Simulation summary

| crystal | symmetry | case | functional | remark | result | experimental value |
|---|---|---|---|---|---|---|
| rhombohedral YFeO₃ | R3c, No. 161 | - | SCAN | - | total magnetic moment per atom 0.00 μB per atom | - |
| tetragonal TlAg₂AsO₄ | I4̄2m, No. 121 | - | PBE | - | electron effective mass 0.58 m_e | - |
| triclinic Rb₂InVF₆ | P1̄, No. 2 | - | r²SCAN | - | maximum site-projected spin moment 1.860 μ_B | - |
| rhombohedral Cd₂TiSnO₆ | R3, No. 146 | biaxially strained by +1% in the (0001) plane | PBEsol | doubtful | hole effective mass m_h* harmonically averaged over directions 1.339 m_e | - |
| AlBNSb | P3m1 | - | LDA | - | heat of formation -0.33 eV per atom | - |
| γ-GaSe | - | biaxially strained by -0.75% in the (0001) plane | MACE-MPA-0+D3(BJ) (machine-learned potential) | - | atomic volume 24.3 A^3/atom | unstrained GaSe (P63/mmc): volume = 24.24 Å³/atom (diffraction) |
| rhombohedral Mg₂BVO₆ | R3, No. 146 | - | GW (G0W0 from PBE) | - | calculated smallest direct gap 5.312 eV | - |
| body-centered cubic Pt | - | - | r²SCAN | doubtful | N(E) within ~0.2 eV of E_F 0.913 states/eV per atom; E − E_hcp 48.79 meV atom⁻¹ | - |
| orthorhombic Zr₂Ni₂ZnGe | Amm2, No. 38 | +2% [010] uniaxial strain, lateral dimensions fixed | PBE | - | ⟨d_NN⟩ 2.619 angstrom; minimum first-shell distance around Zr 2.807 angstrom; longest Zr–neighbour distance in the first coordination sphere 3.382 angstrom | - |
| monoclinic In₄Ga₂NAs₅ | C2, No. 5 | - | PBEsol | - | atomic volume 23.7 A^3/atom | - |
| antifluorite Li₂Se | Fm3̄m, No. 225 | biaxially strained by +1% in the (110) plane | r²SCAN | - | E_strain 0.760 meV atom⁻¹; mean in-plane normal stress in the tension-positive convention 0.788 GPa | - |
| Ti2AlCu | P4mm | on the lattice of Ti2CoCu | PBEsol | - | N(E) within ~0.2 eV of E_F 0.895 states/eV per atom; ⟨v_F⟩ 2.671 10⁵ m/s; direction-averaged Drude plasma frequency 4.178 eV; unscreened plasma energy in the basal plane 4.340 eV; unscreened plasma frequency along c 3.833 eV; direction-averaged ρλ 10.03 10⁻¹⁶ Ω m² | - |
| tetragonal NaLaSn₂O₆ | I4̄2m, No. 121 | biaxially strained by -2% in the (110) plane | PBEsol | - | atomic volume 12.6 A^3/atom | - |
| orthorhombic Ge₃Si₅ | Amm2, No. 38 | biaxially strained by +4.5% in the (001) plane | r²SCAN | without LO-TO splitting | highest optical phonon frequency at Γ 450 cm-1 | - |
| trigonal In₂SeS | P3m1, No. 156 | under an applied pressure of 6 GPa | PET-OMAD-S+D3(BJ) (machine-learned potential) | - | atomic volume 23.1 A^3/atom | - |
| trigonal MgCdZnO₃ | P3m1, No. 156 | biaxially strained by -1% in the (0001) plane | PET-OMat-S (machine-learned potential) | - | E_strain 1.896 meV atom⁻¹; mean in-plane normal stress in the tension-positive convention -2.814 GPa | - |